Computed values

The point defect Cu_Si (next to 3 Co, 6 Si and 1 Ti) in TiCoNiSi6 in P3m1, #156 (1 out of 24) was studied in PBEsol, where its D(E) averaged from about 0.4 eV below to about 0.4 eV above E_F equals 0.351 states/eV per atom.

Within PBEsol, rock-salt ZrN in Fm-3m is found to have a D(E) averaged from about 0.4 eV below to about 0.4 eV above E_F of 0.324 states/eV per atom, a VRH shear modulus G of 162.3 GPa, an E_VRH of 405.8 GPa, a C11 of 600.1 GPa, a C12 of 105.9 GPa and a C44 of 121.7 GPa. As measured, ZrN (Fm-3m) has a shear modulus of 153 GPa (rock salt, average shear modulus), a Young's modulus of 510 GPa (fcc), a C11 of 471 GPa (rock salt), a C12 of 88 GPa (295 K, neutron scattering) and a C44 of 138 GPa (295 K, neutron scattering).

The point defect Ag_In in D019 Ti3In (1 out of 6) was studied in LDA, where its D(E) averaged from about 0.4 eV below to about 0.4 eV above E_F equals 1.262 states/eV per atom.

Within LDA, hexagonal close-packed titanium is found to have a D(E) averaged from about 0.4 eV below to about 0.4 eV above E_F of 1.408 states/eV per atom.

Ta2NbN3 in P-6m2, #187 was studied in PBEsol, where its D(E) averaged from about 0.4 eV below to about 0.4 eV above E_F equals 0.084 states/eV per atom.

Within PBEsol, MoSiC2 in P63mc, #186 (remark: doubtful: the average over energy may be far from the value at the Fermi level itself, and can even change the other way) is found to have a D(E) averaged from about 0.4 eV below to about 0.4 eV above E_F of 0.505 states/eV per atom.

Within PBE, Nb3Co3Ge2Si in P-62m, #189 (remark: doubtful: the average over energy may be far from the value at the Fermi level itself, and can even change the other way) is found to have a D(E) averaged from about 0.4 eV below to about 0.4 eV above E_F of 0.826 states/eV per atom.

Within r²SCAN, Ta2TiC3 in I4/mmm, #139 is found to have a D(E) averaged from about 0.4 eV below to about 0.4 eV above E_F of 0.290 states/eV per atom.

Within r²SCAN, the point defect V_C^0 in TaNbCN in Pmm2, #25 (32-atom simulation cell) is found to have a D(E) averaged from about 0.4 eV below to about 0.4 eV above E_F of 0.453 states/eV per atom.

Within PBE, the point defect As_Ge in Si2CGe in P3m1, #156 (1 out of 9) is found to have a D(E) averaged from about 0.4 eV below to about 0.4 eV above E_F of 0.234 states/eV per atom.

Within PBEsol, the point defect V_Ba^0 (next to 4 Al, 8 Ba and 3 Sb) in Ba2AlSb in Amm2, #38 (32-atom simulation cell) (remark: doubtful: the average over energy may be far from the value at the Fermi level itself, and can even change the other way) is found to have a D(E) averaged from about 0.4 eV below to about 0.4 eV above E_F of 0.644 states/eV per atom.

The point defect Ti_i^0 in ordered Hf0.5Ti0.5S0.5Se1.5 in P3m1, #156 (24-atom simulation cell) was studied in PBE+D3(BJ) (remark: doubtful), where its D(E) averaged from about 0.4 eV below to about 0.4 eV above E_F equals 0.451 states/eV per atom.

Within r²SCAN, the point defect V_Mo^0 (next to 4 Mo and 4 W) in ordered W0.25Mo0.75 in P4/mmm, #123 (32-atom simulation cell) is found to have a D(E) averaged from about 0.4 eV below to about 0.4 eV above E_F of 0.519 states/eV per atom.

ordered Al0.75In0.25P0.25As0.5Sb0.25 in Amm2, #38 was studied in r²SCAN, where its D(E) averaged from about 0.4 eV below to about 0.4 eV above E_F equals 0.345 states/eV per atom and its ΔH_mix relative to In4PAs2Sb (Cmmm) and Al4PAs2Sb (Cmmm) equals 20.99 meV/atom.

Within PBEsol, the point defect V_Li^0 (13-fold site) in Li2Si in R-3m, #166 (24-atom simulation cell) is found to have a D(E) averaged from about 0.4 eV below to about 0.4 eV above E_F of 0.190 states/eV per atom.

ordered PtSeTe0.25S0.75 in P3m1, #156 was studied in PBE+D3(BJ), where its D(E) averaged from about 0.4 eV below to about 0.4 eV above E_F equals 0.234 states/eV per atom and its ΔH_mix relative to PtSeTe (P3m1) and PtSeS (P3m1) equals 15.82 meV/atom.

The point defect V_Zr^0 in zirconium carbosulfide MAX phase in P63/mmc, #194 (32-atom simulation cell) was studied in PBEsol, where its D(E) averaged from about 0.4 eV below to about 0.4 eV above E_F equals 0.261 states/eV per atom.

Within PBE, LiPt2Sn in P63/mmc, #194 is found to have a D(E) averaged from about 0.4 eV below to about 0.4 eV above E_F of 0.442 states/eV per atom.

Within GFN1-xTB (tight binding), the point defect V_Se^0 (next to 3 Nb) in NbMoS2Se2 in P3m1, #156 (24-atom simulation cell) (remark: doubtful: it relaxed to a cell whose proportions differ from the given one's by over 8%) is found to have a D(E) averaged from about 0.4 eV below to about 0.4 eV above E_F of 0.502 states/eV per atom.

Within PBEsol, the point defect As_i^0 in Sb2AsS2 in C2/m, #12 (30-atom simulation cell) is found to have a D(E) averaged from about 0.4 eV below to about 0.4 eV above E_F of 0.192 states/eV per atom.

Within PBE, the point defect Li_Ni in VPtNi in Imm2, #44 (20% Li doping) is found to have a D(E) averaged from about 0.4 eV below to about 0.4 eV above E_F of 0.821 states/eV per atom.

Si substituting for Al in B2 RuAl in Pm-3m (1 in 16) was studied in PBEsol, where its D(E) averaged from about 0.4 eV below to about 0.4 eV above E_F equals 0.694 states/eV per atom.

Within LDA, the point defect V_Ni^0 (site 1 of 2) in Ti2CoNi3Si6 in Amm2, #38 (24-atom simulation cell) (remark: doubtful: the average over energy may be far from the value at the Fermi level itself, and can even change the other way) is found to have a D(E) averaged from about 0.4 eV below to about 0.4 eV above E_F of 0.395 states/eV per atom.

HfZr2CN2 in Imm2, #44 was studied in revPBE, where its D(E) averaged from about 0.4 eV below to about 0.4 eV above E_F equals 0.279 states/eV per atom.

Within PBEsol, a neutral H interstitial in LaAu in Cmcm (under -0.5% of biaxial strain in the (001) plane, 24-atom cell) is found to have a D(E) averaged from about 0.4 eV below to about 0.4 eV above E_F of 0.786 states/eV per atom.

The point defect V_Pd^0 (4-fold site) in Pd6GeSi2 in P31m, #157 (27-atom simulation cell) was studied in r²SCAN, where its D(E) averaged from about 0.4 eV below to about 0.4 eV above E_F equals 0.231 states/eV per atom.

The point defect As_S in spinel nickel cobalt sulfide (12.5% As doping) was studied in r²SCAN, where its D(E) averaged from about 0.4 eV below to about 0.4 eV above E_F equals 0.486 states/eV per atom.

Within optB88-vdW, a neutral Ac vacancy in AcH2 in Fm-3m (48-atom cell) is found to have a D(E) averaged from about 0.4 eV below to about 0.4 eV above E_F of 0.285 states/eV per atom.

Within PBE, the point defect V_Bi^0 (next to 4 Ga) in InGa2Bi3 in P3m1, #156 (24-atom simulation cell) is found to have a D(E) averaged from about 0.4 eV below to about 0.4 eV above E_F of 0.259 states/eV per atom.

Within LDA, Fe3CoNi8 in P2/m is found to have a D(E) averaged from about 0.4 eV below to about 0.4 eV above E_F of 0.884 states/eV per atom, a spin polarization P close to the Fermi level of -46.83 % and a maximum spin magnetic moment on a single atom of 2.703 Bohr magnetons.

Within r²SCAN, the point defect B_i^0 in NaPt3B in P6/mmm, #191 (30-atom simulation cell) is found to have a D(E) averaged from about 0.4 eV below to about 0.4 eV above E_F of 0.241 states/eV per atom.

Within PBE, the point defect Zr_Ti (site 2 of 2) in ordered Hf0.25Ti0.75Si2 in C222, #21 (1 out of 6) is found to have a D(E) averaged from about 0.4 eV below to about 0.4 eV above E_F of 0.330 states/eV per atom.